| compound | space group | method | remark | result | measured |
|---|---|---|---|---|---|
| AgAlSe2 | I4/mcm | PBEsol | - | cell volume per atom 20.5 Å^3/atom | AgAlSe2 (I-42d): volume 23.83 Å³/atom (diffraction) |
| C<sub>2</sub>H<sub>8</sub>Cl<sub>2</sub>N<sub>4</sub>O<sub>2</sub>Zn | P-1 | TM | doubtful: it includes the strain energy of another functional's geometry | ΔE<sub>f</sub> -0.65 eV atom⁻¹ | - |